## monoclinic germanium monophosphide (space group C2/m)
B3LYP results
remark: it relaxed far from the starting structure
calculated band gap: 2.59 eV
observed: band gap 0.9 eV

## MnGa4 (space group Im-3m)
rev-vdW-DF2 results
remark: in its own antiferromagnetic order
net magnetization: 0.00 μB per atom

## monoclinic dibarium titanate
r²SCANh results
calculated lowest direct bandgap: 5.74 eV

## NaGe3P3 (space group Pmc2_1)
r²SCAN0 results
calculated band gap: 2.65 eV
observed: optical gap 2.06 eV (at an unstated temperature, by diffuse reflectance)

## antifluorite Mg2Sn (space group Fm-3m)
rVV10 results
atomic volume: 26.6 Å³/atom
observed: volume 25.80 Å³/atom (diffraction)

## L21 Ru2VGe
revTPSS results
atomic volume: 13.2 Å³/atom

## α-cobalt diiodide (space group P-3m1)
BLYP results
remark: it relaxed far from the starting structure; in its own antiferromagnetic order
net magnetization: 0.00 μB per atom

## ytterbium orthophosphate (YbPO4) (space group I4_1/amd)
r²SCANh results
unit cell dimension a: 6.816 angstrom
unit-cell edge length c: 5.957 angstrom
observed: a = 6.816, c = 5.966 Å (tetragonal)

## fluorite calcium difluoride
rev-vdW-DF2 results
isotropic shear modulus: 41.2 GPa
E (polycrystalline average): 106 GPa
isotropic transverse contraction ratio: 0.289
C11: 163 GPa
C12: 44.0 GPa
C13: 44.0 GPa
observed: shear modulus 42.4 GPa (fluorite, 298 K), Young's modulus 109.6 GPa (polycrystal, 298 K, Hill average computed from single-crystal elastic constants), Poisson's ratio 0.29 (cubic, polycrystal, 293 K), C11 165.1 GPa (single crystal, 300 K), C12 43.3 GPa (fluorite, single crystal)

## LiBa4Ga5Se12 (space group P-42_1c)
r²SCAN+rVV10 results
unit cell dimension a: 13.612 angstrom
unit-cell edge length c: 6.525 angstrom
observed: a = 13.591, c = 6.515 Å (93 K, diffraction)

## L12 uranium trialuminide
AM05 results
U spin moment: 1.73 Bohr magnetons

## ScSI (space group Pmmn)
rev-vdW-DF2 results
unit cell dimension a: 3.890 angstrom
b: 5.070 angstrom
unit-cell edge length c: 8.882 angstrom

## magnesium aluminum oxide spinel, with r2SCAN cell and atomic positions
r²SCAN with independent particles and HSE06's gap, at 589 nm results
refractive index n: 1.68
birefringence magnitude: 0.000
observed: refractive index 1.72 (mean index)

## gray arsenic
LDA results
unit cell dimension a: 3.759 angstrom
unit-cell edge length c: 10.012 angstrom
observed: a = 3.768, c = 10.574 Å (arsenic type)

## Sm4GaSbS9 (space group Aea2)
BEEF-vdW results
unit cell dimension a: 13.805 angstrom
b: 14.208 angstrom
unit-cell edge length c: 14.418 angstrom
observed: a = 13.64, b = 13.983, c = 14.166 Å (293 K, diffraction, on the paper's own axes)

## samarium orthophosphate (SmPO4) (space group P2_1/c)
r²SCAN+D3 results
remark: of the electrons alone, at long wavelengths
refractive index n: 1.82
birefringence magnitude: 0.0660

## δ′-LiAl3
rVV10 results
bulk modulus B: 64 GPa

## Cu3N (space group Pm-3m)
r²SCAN+rVV10 results
unit cell dimension a: 3.775 angstrom
observed: a = 3.807 Å (ReO3 type)

## rock-salt rubidium iodide (space group Fm-3m)
r²SCAN+D3 results
remark: without LO-TO splitting
ω_max(Γ): 80 cm-1
observed: RbI (Fm-3m): highest zone-centre phonon 76 cm⁻¹ (film, far-infrared transmission)

## Mg10Si3O14(OH)4 (space group Pnn2)
revPBE+D3 results
isotropic shear modulus: 95.5 GPa
E (polycrystalline average): 235 GPa
isotropic transverse contraction ratio: 0.229
C11: 270 GPa
C12: 67.3 GPa
C13: 88.5 GPa
observed: Mg10Si3O14(OH)4 (superhydrous B, Pnnm): shear modulus 96.99 GPa (Hill average of single-crystal elastic constants), Poisson's ratio 0.24 (Hill average of single-crystal elastic constants)

## zirconium disilicide (ZrSi2) (space group Cmcm)
r²SCAN+D3 results
bulk modulus B: 135 GPa

## cubic Laves phase HfV2
PBEsol results
heat of formation: 0.03 eV per atom

## rock-salt TiN (space group Fm-3m)
r²SCAN-L results
heat of formation: -1.86 eV per atom
observed: formation enthalpy -336.6 kJ/mol, or -1.744 eV/atom (NaCl type)

## perovskite calcium tin oxide
BLYP results
atomic volume: 13.2 Å³/atom
observed: volume 12.42 Å³/atom (diffraction)